Simulation summary

| compound | space group | case | method | remark | result | experiment |
|---|---|---|---|---|---|---|
| Ge3Si2C | P3m1 | - | LDA | - | average DOS within approximately ±0.4 eV of the Fermi level 0.123 states/eV per atom | - |
| K2NiF4-type Ba₂ZrO₄ | - | substitutional titanium impurity at the barium site, on 1 of 10 sublattice sites | HISS | - | calculated largest spacing between adjacent energy levels near the Fermi level 4.753 eV; calculated HOMO-LUMO gap 0.413 eV; total spin magnetic moment of the cell 2 μB; maximum site-projected spin moment 1.063 μB | - |
| ScInAl | P6̄m2, No. 187 | (112̄0) surface, d_slab = 9.3 Å | r2SCAN+D3(BJ) | - | E_surf 1.18 J m-2 | - |
| Ta2Fe3Sn | P63/mmc | neutral Ta vacancy, 36-atom cell | r²SCAN | - | avg. 1NN radial relaxation around the defect (+ outward, − inward) 0.000 Å; maximum atomic displacement in the host lattice 0.173 Å | - |
| Fe₄Ni₅ | I4/mmm, No. 139 | (100) surface, d_slab = 7.5 Å | PBEsol | - | E_surf 2.76 J m-2 | - |
| Zr₄SnPN₂ | P6̄m2, No. 187 | - | LDA | - | average DOS within approximately ±0.4 eV of the Fermi level 0.388 states/eV per atom | - |
| Pt₇Ge | Fm3̄m, No. 225 | - | MS1 | - | average DOS within approximately ±0.4 eV of the Fermi level 0.943 states/eV per atom | - |
| A15 V₃Ni | - | substitutional aluminum impurity at the nickel site, on 1 of 8 sublattice sites | r2SCAN+rVV10 | - | ΔE_sub -0.06 eV | - |
| Ti₂NiAl₃ | P6₃/mmc, No. 194 | - | MS1 | doubtful: it includes the strain energy of another functional's geometry | formation enthalpy -0.51 eV atom⁻¹ | - |
| SrMgZn₂Ge₂ | P3̄m1, No. 164 | (112̄0) surface, d_slab = 8.6 Å | HSE06 | - | EA 3.14 eV | - |
| Sc₅GeTe₅ | C2/m, No. 12 | (100) surface, d_slab = 12.1 Å | r2SCAN+SOC | - | workfunction 4.00 eV | - |
| chalcopyrite CuGaSe₂ | - | - | r²SCAN | - | unit-cell parameter a 5.613 Å; cell length c 11.09 Å | a = 5.612 Å |
| Sc₅InAl₂ | I4/mcm, No. 140 | neutral indium-on-scandium antisite (12-fold site), 32-atom supercell | WC | - | average DOS within approximately ±0.4 eV of the Fermi level 1.085 states/eV per atom | - |
| Sc₃Ti₂TaN₆ | C2/m, No. 12 | neutral titanium vacancy, 36-atom supercell | HSEsol | - | average DOS within approximately ±0.4 eV of the Fermi level 0.205 states/eV per atom | - |
| MgTe | R3̄m, No. 166 | freestanding sheet, N = 2 layers | HSEsol | - | calculated smallest valence-to-conduction band gap at the same k-point 3.541 eV | bulk MgTe (F-43m): band gap 3.6 eV |
| CaC₆ | P6₃/mmc, No. 194 | substitutional boron impurity at the carbon site, 8.33% B-doped | rVV10 | - | average DOS within approximately ±0.4 eV of the Fermi level 0.208 states/eV per atom | - |
| YZn₃N₃ | P6₃/mmc, No. 194 | - | HSE12s | - | calculated largest spacing between adjacent energy levels near the Fermi level 2.055 eV; calculated HOMO-LUMO gap 2.055 eV | - |
| Mg₄Pd₆SnPb | C2/m, No. 12 | - | PBEsol | - | transverse elastic wave velocity in the polycrystal 1.963 km s⁻¹; Debye characteristic temperature from elastic data 258.6 K | - |
| Sr2PbO4-type Cd₂SnO₄ | - | substitutional vanadium impurity at the tin site, on 1 of 4 sublattice sites | r²SCAN | - | ΔE_sub -1.84 eV | - |
| dittmarite-type KH₂NiPO₅ | - | (100) surface, d_slab = 8.3 Å | SevenNet-l3i5 (machine-learned potential) | - | E_surf 0.47 J m-2 | - |
| AgCd₂AlSe₄ | I4̄2m, No. 121 | (100) surface, d_slab = 12.0 Å | HISS | - | calculated band gap 2.17 eV | - |
| Sr₂MgAg | Fm3̄m, No. 225 | substitutional barium impurity at the strontium site, on 1 of 16 sublattice sites | HSE06 | - | average DOS within approximately ±0.4 eV of the Fermi level 0.717 states/eV per atom | - |
| ZrNi₃Ge₂ | P6₃/mmc, No. 194 | (101̄0) surface, d_slab = 6.8 Å | LDA | - | average DOS within approximately ±0.2 eV of the Fermi level 0.657 states/eV per atom | - |
| Co₂Pd₂Ni | R3m, No. 160 | (112̄0) surface, d_slab = 3.9 Å | HSE12s | doubtful: the run may have ended in a false, metastable or unconverged electronic or spin state | average DOS within approximately ±0.2 eV of the Fermi level 0.225 states/eV per atom; spin polarization near the Fermi level 31.79 %; maximum site-projected spin moment 2.340 μB | - |